- B19 WIr (Pmma): r²SCAN+D3(BJ) V/N 14.7 Å3/atom; vs experiment: volume 14.78 Å³/atom (diffraction)
- SSeZr3 (Cmcm, #63): rVV10 transverse wave speed cT in a polycrystalline solid 2.825 km s⁻¹, elastic Debye temperature θD 335.5 K
- CdHgTe4Zn2 (P3m1, #156): B3LYP computed lowest direct bandgap 1.353 eV
- Zn2SiO4 (I-42m): HSE06 computed band gap Eg 4.59 eV; vs experiment: Zn2SiO4 (willemite, R-3): band gap 5.4 eV
- In3NP2 (I-4m2, #119): PET-OMat-S (machine-learned potential) mean phonon thermal conductivity κph at a temperature of 300 K 26.64 W m⁻¹ K⁻¹, 300 K lattice thermal conductivity (LTC) transverse to the c axis 28.61 W m⁻¹ K⁻¹, mean κ_lat of the monoisotopic crystal at T = 300 K 26.73 W m⁻¹ K⁻¹
- Zr5Si (R32), on the lattice of Ti5Si: OFR2 electronic density of states near the Fermi level (within about 0.2 eV) 0.823 states/eV per atom
- TiNb3C3 (R3m): r²SCAN+SOC V/N 12.3 Å3/atom
- CaLa3 (P-6m2, #187): r2SCAN (remark: doubtful) mean magnitude of the group velocity on the Fermi surface 1.901 10⁵ m/s